compound	space group	case	theory	remark	result	measured
SnSi	I-4m2	(100) surface, 16.1 Å film	DFT-PBE	-	surface energy 0.56 J/m^2	-
α-CTa2	-	neutral vacant Ta site, 27-atom supercell	WC	-	mean density of states in a window of roughly ±0.4 eV centred on EF 0.444 states/eV per atom	-
delafossite copper aluminum dioxide	R-3m, #166	Al-site Zn, +0.8% biaxial strain in the (0001) plane, 1/7 doping	DFT-PBEsol	-	a 2.874 Å; c lattice constant 16.91 Å; ⟨dNN⟩ (dopant site, 6-fold coordination) 2.057 Å; relative change in volume per atom 0.143 %	-
LaIrCd	P-62m	-	DFT-PBEsol	-	heat of formation -0.48 eV/atom	-
NiCu2	-	(010) film, about 7 Å thick, with Ag for the outermost Cu	DFT-PBEsol	-	net magnetization 0.00 Bohr magnetons per atom	-
monoclinic Zr2TiPdSi4	Pm, #6	Si-site Ge (next to 2 Pd, 5 Si, 2 Ti and 3 Zr), Ge doping level: 12.5%	DFT-r2SCAN	-	mean density of states in a window of roughly ±0.4 eV centred on EF 0.412 states/eV per atom	-
(010) monoclinic Cd3SSeTe surface	Cm, #8	8.7 Å thick layer	Stillinger-Weber (force field)	-	surface energy 0.72 J/m^2	-
beta-GaAlO3	C2/m	(100) surface, 6.0 Å film	DFT-PBEsol	doubtful: it includes the strain energy of another functional's geometry	surface energy 0.55 J/m^2	-
monoclinic WMoO4	Cm, #8	2D form, 1 ML	DFT-PBE	-	IP 6.57 eV	-
orthorhombic HfSn3O8	Pmmm, #47	neutral vacant O site (site 1 of 4), supercell size: 24 atoms, reference: pure elements	SCAN	doubtful: it includes the strain energy of another functional's geometry	energy of formation 4.71 eV	-
W4S7Se	Pm	neutral S vacancy (site 1 of 7), 24-atom cell	GFN1-xTB (tight binding)	-	calculated largest gap near EF 0.280 eV; calculated ε(lowest unoccupied) − ε(highest occupied) 0.280 eV	-
cubic GeTe	Fm-3m	neutral Te vacancy, 32-atom cell, Ge-rich	MACE-MPA-0 (machine-learned potential)	-	energy of formation 1.69 eV	-
Sn3SSe5	-	Se-site Bi (site 4 of 5) in a sheet, 1 out of 15	DFT-r2SCAN	-	substitutional energy 1.98 eV	-
Pt2Co2Ga3Al3	Pm	-	PET-OMat-S (machine-learned potential)	-	Hill shear modulus 61.56 GPa; Young's modulus (Voigt–Reuss–Hill average) 160.2 GPa; Γ-point frequency of the computational cell's topmost phonon branch 357.8 cm-1	-
(100) rutile titanium(IV) oxide surface	-	6.9 Å thick layer	HSEsol	-	IP 8.95 eV	TiO2 (P42/mnm): ionisation energy 7.67 eV (single crystal, (110) face, UPS work function plus XPS valence-band edge)
orthorhombic MoSSe	Pnma, #62	2D form, 1 ML	rVV10	-	cleaving energy 0.44 J/m^2	-
(010) orthorhombic TiVO4 surface	Cmmm, #65	9.8 Å thick layer	DFT-PBEsol	-	calculated energy gap 0.00 eV	-
Be2PI	R3m	sheet, 2 layers	r2SCAN+D3(BJ)-ATM	doubtful	IP 5.35 eV	-
tetragonal hafnium(IV) oxide (HfO2)	P42/nmc, #137	(100) facet, 7.1 Å thick layer	HSE06@PBE	-	electron affinity 1.48 eV	HfO2 (phase not stated): electron affinity 2.5 eV
(11-20) trigonal InGaAlP3 surface	P3m1, #156	5.9 Å thick layer	PBE+D3	-	electron affinity 4.91 eV	-
hexagonal zinc telluride	P63mc, #186	-	SevenNet-0+D3(BJ) (machine-learned potential)	-	atomic volume 28.2 Å3/atom	volume 27.59 Å³/atom (diffraction)
orthorhombic GeSnSi2O8	Immm, #71	-	DFT-r2SCAN	-	directionally averaged hole effective mass (harmonic mean) 1.387 m_e	-
Ta2AsP	P-6m2	neutral P vacancy, 36-atom cell, from the pure elements	MACE-MPA-0 (machine-learned potential)	-	energy of formation 3.72 eV	-
Co3Sn2S2	R-3m	-	DFT-PBE	-	mean density of states in a window of roughly ±0.4 eV centred on EF 0.508 states/eV per atom; spin polarisation in the vicinity of the Fermi level 23.36 %; largest local spin magnetic moment μ_spin 0.343 Bohr magnetons	ordered moment 0.33 μB (rhombohedral shandite, single crystal, for Co, 10 K, SQUID hysteresis loop)
trigonal Fe2ZnHgSb4	P-3m1, #164	neutral antisite Zn on the Sb sublattice (site 3 of 4), supercell size: 48 atoms, reference: pure elements	MACE-MPA-0 (machine-learned potential)	-	energy of formation 0.52 eV	-
(11-20) trigonal Si2GeSn surface	P3m1, #156	H-passivated thin film, t = 8.2 Å	DFT-PBE	-	surface formation energy with respect to the bulk and H2 molecules 0.196 J/m^2	-
trigonal Al2InGa3N6	P31m, #157	-	HSE06@PBE	-	calculated energy gap 3.36 eV	-
(110) zinc blende indium monophosphide surface	-	12.5 Å thick layer	optB86b-vdW	doubtful: it includes the strain energy of another functional's geometry	surface energy 0.77 J/m^2	surface energy 0.86 J/m² ((110) face, fracture surface energy)
rhombohedral In2TeSe	R3m, #160	2D form, 1 ML	HSE06@PBE	-	calculated energy gap 1.75 eV	-
(10-10) rhombohedral InAlN2 surface	R-3m, #166	4.5 Å thick layer	DFT-HSE06	-	work function Φ 4.95 eV	-
Tl3InS4	I422	-	DFT-r2SCAN	-	heat of formation -0.29 eV/atom	-
orthorhombic MgInGaO4	Imma, #74	-	SevenNet-l3i5 (machine-learned potential)	-	atomic volume 12.0 Å3/atom	-